First-principles data

compound & space group & system & method & remark & static permittivity & measured \\
\hline
CaSF & C2/m & - & r2SCAN meta-GGA & - & 9.3 & - \\
LaTlTe$_2$ & R$\bar{3}$m & - & GGA-PBEsol & - & 20.4 & - \\
Ba2MgSe2F2 & P-4m2 & - & GGA-PBEsol & - & 10.8 & - \\
In$_2$Si$_2$S$_5$O & Cm & - & GGA-PBEsol & doubtful & 14.0 & - \\
GaAl4N5 & Imm2 & - & GGA-PBEsol & - & 8.8 & - \\
alpha-lithium nitride & - & +1.2% biaxial strain in the (0001) plane & GGA-PBEsol & doubtful & 11.4 & unstrained Li3N (P6/mmm): static permittivity 10.5 (in the basal plane, infrared reflectivity) \\
Ti$_2$N$_2$S & Cmc2$_1$ & +2% uniaxial strain along [001], other dimensions held & r2SCAN meta-GGA & - & 14.0 & - \\
calcium thioaluminate (CaAl$_2$S$_4$) & I422 & +1.6% uniaxial strain along [100] & GGA-PBEsol & - & 12.5 & - \\
LiNaSO$_4$ & I$\bar{4}$ & - & GGA-PBEsol & - & 4.5 & - \\
Sn$_3$Si$_2$GeN$_8$ & Cm & at 5 GPa & GGA-PBEsol & doubtful & 18.7 & - \\
ZrSn$_2$O$_6$ & P$\bar{3}$1m & - & GGA-PBEsol & - & 18.8 & - \\
Zn2P2O7 & P21/c & - & r2SCAN meta-GGA & - & 8.8 & Zn2P2O7 (α, C2/c): static permittivity 7.5 (ceramic, at microwave frequencies, sintered at 875 C for 2 h) \\